r²SCAN predicts that RbKCaSnO4 [P2/m] (remark: doubtful) has a hole mass (harmonic mean over directions) of 1.429 m_e. HSE predicts that BaPb2SrO4 [Cmmm] has a highest zone-centre vibration of the computed cell of 417.1 cm⁻¹. HSE06+D3(BJ) gives 3R-MoSe2 (ε_[11-20] = -0.75%, uniaxial) a theoretical smallest direct gap of 1.942 eV. Experiment gives unstrained MoSe2 (P63/mmc) a smallest direct gap of 1.55 eV (single crystal, 300 K, A exciton transition energy, exciton binding not added, piezoreflectance). r²SCAN predicts that TiSe2 [Pbca] has a volume of 20 Å³/atom. In the lab, TiSe2 (P-3m1) shows a volume of 21.80 Å³/atom (diffraction). r²SCAN gives BeZn5SSe5 [Pm] a density of 4.968 g/cm³, a mean distance to the nearest neighbour of 2.347 Å, a lattice constant a of 6.778 Å, a lattice constant b of 3.917 Å, a lattice constant c of 9.603 Å and a β of the conventional cell of 90.22 °. r²SCAN gives Ag2AlBTe3Se [P1] a volume of 26 Å³/atom. r²SCAN predicts that ordered BeZnSe0.5S1.5 [Cm] has a mean electron effective mass of 0.40 m_e. GGA-PBEsol predicts that Ba3Ti2O7 [Fmm2] has a theoretical smallest direct gap of 2.313 eV. GGA-PBEsol gives Ti2Rh [I4/mmm] (-3% uniaxial strain along [001], other dimensions held) a density of states within about 0.2 eV of the Fermi level of 0.480 states/eV per atom, a mean Fermi velocity of 4.091 10⁵ m/s, an energy relative to the unstrained cell of 11.38 meV/atom and a uniaxial stress, positive in tension of -8.441 GPa. GGA-PBEsol gives La2Ni8PtSi [Immm] a volume of 14 Å³/atom. r²SCAN predicts that TaRhPt [P63/mmc] (in the unit cell of TaRhCo) has a density of states within about 0.2 eV of the Fermi level of 0.453 states/eV per atom. r²SCAN predicts that Zr2Zn3Si [Pmm2] (in the unit cell of Zr2Zn3Ga) has a mean distance to the nearest neighbour of 2.603 Å and a mean distance from the Si site to its 3 nearest neighbours of 2.481 Å. PET-MAD-S 1.6 (machine-learned potential) gives chalcopyrite CuBSe2 (biaxial ε∥ = +1.5%, (001) plane) a volume of 17 Å³/atom. GGA-PBEsol gives wolframite InTaO4 (shear strain of +6.75% between the [100] and [010] directions) an energy relative to the unstrained cell of 12.28 meV/atom and a shear stress of 4.789 GPa. HSE gives Ta5Ru3 [Cmmm] a lowest optical phonon at the zone centre (negative if imaginary) of 91.88 cm⁻¹. MS0 predicts that ZrPtAl [P63/mmc] has a formation energy of -1.1 eV/atom. GGA-PBEsol gives Y4ZrCu [P4/mmm] a density of states within about 0.2 eV of the Fermi level of 1.175 states/eV per atom, a shear modulus (Hill average) of 29.85 GPa, a Young's modulus (Hill average) of 75.62 GPa, an elastic constant C11 of 101.1 GPa, an elastic constant C12 of 26.62 GPa and an elastic constant C13 of 36.58 GPa. r2SCAN+SOC gives Zr4AlGe [I422] a density of states within about 0.2 eV of the Fermi level of 0.689 states/eV per atom. TASK predicts that Bi2OS2 [P4/nmm] has a theoretical band gap of 1.7 eV. Experiment gives it a band gap of 0.99 eV (tetragonal layered, CeOBiS2 type, powder, diffuse reflectance). r2SCAN0 predicts that PbMgSeTe [R3m] (in the unit cell of PbCdSeTe) has a theoretical band gap of 1.8 eV. AM05 predicts that HfSiGe2O8 [Pmmm] has a mean electron effective mass of 0.37 m_e. GW (G0W0 from r2SCAN) predicts that MgSnO2 [I4mm] has a theoretical band gap of 3.3 eV. LDA gives Mg2Rh [I4/mcm] (remark: doubtful: it includes the strain energy of another functional's geometry) a formation energy of -0.4 eV/atom. r²SCAN predicts that In2S2Se [Imm2] has a formation energy of -0.7 eV/atom. GGA-PBEsol gives TaWCN [Pmn21] (remark: without LO-TO splitting) a highest zone-center phonon frequency of 747 cm-1. r²SCAN predicts that Sr3AsFBr2 [P4/mmm] (remark: without LO-TO splitting) has a highest zone-center phonon frequency of 195 cm-1. HSE gives Ga2AlSb3 [Pmm2] a theoretical band gap of 1.0 eV. r²SCAN gives Ca2LiO2Br [R-3m] a theoretical smallest direct gap of 3.916 eV. r²SCAN predicts that ordered BaRh2GeAs0.5P0.5 [Amm2] has a formation energy of -0.9 eV/atom. vdW-DF3-opt2 gives Ba2MgH6 [Fm-3m] a volume of 14 Å³/atom. MACE-MPA-0+D3(BJ) (machine-learned potential) predicts that K5AuO2S [P4/mmm] (remark: without LO-TO splitting) has a highest zone-center phonon frequency of 598 cm-1. AM05 gives ordered ZrTa1.5Nb1.5O6 [P1] (remark: doubtful: it includes the strain energy of another functional's geometry) a formation energy of -2.7 eV/atom.